Computed values

compound; symmetry; system; theory; remark; electron affinity [eV]; lab value
GeSnSTe; R3m; (11-20) facet, 4.2 Å film; PBE; -; 3.77; -
BN (boron nitride); -; S on the N site in a sheet, 1 in 16; PBEsol; doubtful; 2.51; -
Ga3PAsSb; Imm2; (100) facet, 10.1 Å film; PBE; -; 4.11; -
BAs (boron arsenide); P6_3/mmc; two-dimensional structure, 2 layers; LDA; -; 5.01; -
3C-silicon carbide; F-43m; (110) facet, 7.7 Å film, hydrogen-capped; PBE; -; 3.04; -
CoPAs2Cl2; C2; sheet, 1 layer; rev-vdW-DF2; -; 4.98; -
KNaLi2Te2; Pmma; (110) facet, 7.0 Å film; PBE+D3(BJ); -; 2.64; -
InAl2P3; P3m1; (11-20) facet, 8.0 Å film; LDA; -; 4.36; -
wurtzite tin carbide; -; (11-20) facet, 10.7 Å film, hydrogen-capped; PBE; -; 2.61; -
CdZnCl4; C2/m; two-dimensional structure, 2 layers; r2SCAN+D3(BJ); -; 3.64; -
rutile stannic oxide; P4_2/mnm; (100) facet, 14.5 Å film; r2SCAN; -; 6.34; SnO2 (P42/mnm): electron affinity 4.8 eV
TiGaCl6; -; neutral Ti vacancy defect in a sheet, 32-atom cell; r2SCAN; -; 5.80; -
MoSe2 (molybdenum diselenide); -; two-dimensional structure, under +0.5% of biaxial strain in its plane; PBE; -; 3.72; -
GeCrTe3; -; two-dimensional structure; PBE+U; -; 4.44; -
InCu3O2; P2; (100) facet, 4.6 Å film; PBE; -; 3.48; -
wurtzite mercuric selenide; -; (11-20) facet, 6.5 Å film; PBEsol; -; 4.47; -
AlSe (aluminum monoselenide); C2/m; two-dimensional structure, 4 layers; LDA; -; 3.88; -
1T-tin(IV) selenide; P-3m1; two-dimensional structure, 3 layers; r2SCAN+rVV10; -; 5.33; SnSe2 (P-3m1): electron affinity 5.18 eV (n-type)
SnSSe; Cm; two-dimensional structure, 2 layers; r2SCAN+D3(BJ); doubtful; 5.14; -
wurtzite gallium(III) nitride; P6_3mc; (10-10) facet, 11.0 Å film; PBEsol; -; 4.12; electron affinity 4.06 eV ((10-10) face, scanning tunnelling spectroscopy in vacuum)
SnGeO4; I4_1md; (110) facet, 9.4 Å film; PBE; -; 6.46; -
ZrCoBi; F-43m; (110) surface, 4.4 Å film; PBE; -; 3.71; -
Ge2N2O; Cmc2_1; (010) facet, 11.7 Å film; PBE; -; 4.88; -
SiO2; Cc; (010) surface, 8.8 Å film; PBE; -; 4.92; SiO2 (phase not stated): electron affinity 0.9 eV